Calculated properties

Q: What does DFT (PBE) give for Al4HfZrC5 (R3m) (+0.75% uniaxial strain along [11-20])?
A: The volume per atom is 12.1 Å³ per atom.

Q: What does MACE-MPA-0+D3(BJ) (machine-learned potential) give for In3AlGa2P3As3 (P31m) (P31m order with 33% unlike pairs)?
A: The volume per atom is 24.3 Å³ per atom.

Task: estimate the DFT (LDA) result for half-Heusler TiNiSn (F-43m).
Answer: volume per atom 16.5 Å³ per atom
As measured, it has a volume of 17.47 Å³/atom (diffraction).

Q: What does DFT (LDA) give for MgTe (P6_3/mmc)?
A: The volume per atom is 30.5 Å³ per atom.
In experiments on MgTe (P63mc), the volume is 33.00 Å³/atom (diffraction).

Task: estimate the DFT (PBEsol) result for CuPt-type InGaAs2 (-1% biaxial strain in the (0001) plane).
Answer: volume per atom 25.2 Å³ per atom

Q: What does rSCAN give for ZrTi2Si2Ge (Cmmm) (+1.5% uniaxial strain along [100])?
A: The volume per atom is 16.3 Å³ per atom.

Q: What does DFT (PBEsol) give for YInN2 (Cm) (+3.6% biaxial strain in the (010) plane)?
A: The volume per atom is 14.1 Å³ per atom.

Q: What does PET-OMat-S (machine-learned potential) give for LiTiV2O6 (Cm) (-0.8% biaxial strain in the (100) plane)?
A: The volume per atom is 10.9 Å³ per atom.

Task: estimate the DFT (PBEsol) result for Ni2LiAg3H4 (Amm2).
Answer: volume per atom 9.7 Å³ per atom

Task: estimate the MS2 result for Mg3SeTe2 (P3m1).
Answer: volume per atom 31.1 Å³ per atom

Q: What does GFN1-xTB (tight binding) give for Ga3Al3As5Sb (P3m1) (+1.5% biaxial strain in the (10-10) plane)?
A: The volume per atom is 24.0 Å³ per atom.

Task: estimate the DFT (PBEsol) result for Ge7C (Cm).
Answer: volume per atom 19.7 Å³ per atom

Q: What does DFT (PBE) give for BiNb2SbS4 (P-3m1) (+0.5% biaxial strain in the (0001) plane)?
A: The volume per atom is 21.8 Å³ per atom.

Q: What does PET-MAD-S 1.6 (machine-learned potential) give for Al2PAs (P3m1) (+1.2% biaxial strain in the (0001) plane)?
A: The volume per atom is 22.2 Å³ per atom.

Task: estimate the DFT (r2SCAN) result for Fe13Co3 (P4/mmm) (+3% biaxial strain in the (001) plane).
Answer: volume per atom 11.8 Å³ per atom

Q: What does DFT (PBEsol) give for NbAs (I4_1md) (+1.5% uniaxial strain along [100])?
A: The volume per atom is 17.2 Å³ per atom.
In experiments on unstrained NbAs (I41md), the volume is 17.39 Å³/atom (diffraction).

Task: estimate the DFT (PBEsol) result for TaSi3C4 (P3m1).
Answer: volume per atom 11.3 Å³ per atom

Task: estimate the DFT (PBEsol) result for Sr2FeTaO6 (P4/mmm) (+1% uniaxial strain along [100]).
Answer: volume per atom 12.4 Å³ per atom
Measurements on unstrained Sr2FeTaO6 (P21/c) find a volume of 12.57 Å³/atom (diffraction).

Q: What does PBE+U give for Ca2IrMnO6 (P2_1/c)?
A: The volume per atom is 11.8 Å³ per atom.

Task: estimate the WC result for Hg2Cd2S3Se (P3m1).
Answer: volume per atom 26.0 Å³ per atom

Q: What does DFT (r2SCAN) give for Nb2W3C2N3 (P-6m2) (-1% biaxial strain in the (0001) plane)?
A: The volume per atom is 10.5 Å³ per atom.

Q: What does PET-OMat-S (machine-learned potential) give for Cu2AlInTe4 (I-4)?
A: The volume per atom is 29.5 Å³ per atom.

Task: estimate the DFT (PBEsol) result for Sr2HfPbO6 (C2/m).
Answer: volume per atom 14.0 Å³ per atom

Q: What does DFT (PBE) give for ScInN2 (P4/mmm)?
A: The volume per atom is 12.3 Å³ per atom.

Task: estimate the rVV10 result for GeBi3InSe7 (P3m1).
Answer: volume per atom 28.2 Å³ per atom

Task: estimate the DFT (r2SCAN) result for WMoN2 (Imm2) (+1.6% biaxial strain in the (010) plane).
Answer: volume per atom 10.3 Å³ per atom

Q: What does DFT (PBEsol) give for In3AlSb4 (Pmmm)?
A: The volume per atom is 25.9 Å³ per atom.

Task: estimate the DFT (PBEsol) result for RbNbO3 (P4mm).
Answer: volume per atom 16.0 Å³ per atom
In experiments on RbNbO3 (P-1), the volume is 17.27 Å³/atom (diffraction).

Task: estimate the DFT (PBEsol) result for BaCrSb2 (I4/mmm) (at 3 GPa).
Answer: volume per atom 27.1 Å³ per atom

Q: What does MACE-MPA-0 (machine-learned potential) give for Mn5Pd (P-3m1)?
A: The volume per atom is 12.2 Å³ per atom.

Task: estimate the PET-OMat-S+D3(BJ) (machine-learned potential) result for Al4TeSe2S (P3m1).
Answer: volume per atom 25.1 Å³ per atom

Q: What does EAM (force field) give for Co2Pt3PdNi2 (Pmm2) (-3% biaxial strain in the (100) plane)?
A: The volume per atom is 12.5 Å³ per atom.